Compound & Symmetry & Case & Theory & Remark & Volume [Å³ per atom] & measured \\
\hline
ZrHf3O & Pm-3m & - & DFT-LDA & - & 17 & - \\
A15 V3Pt & Pm-3n & +1.6% biaxial strain in the (001) plane & MS-PBEl & - & 14 & unstrained V3Pt (Pm-3n): volume = 13.95 Å³/atom (diffraction) \\
Al8Ge & I4/mmm & - & PET-MAD-S 1.6 (machine-learned potential) & - & 16 & - \\
AgBC4N4 & P-43m & - & OFR2 & - & 19 & - \\
AlWSe3S & Amm2 & - & SevenNet-l3i5 (machine-learned potential) & - & 22 & - \\
Al5Ag & P-1 & - & optB86b-vdW & - & 17 & - \\
CrMn2Ga & Fm-3m & +1.2% biaxial strain in the (001) plane & SOGGA & doubtful & 11 & - \\
AlIn4PAs4 & Imm2 & +1% strain applied along the [100] axis & HSEsol & - & 26 & - \\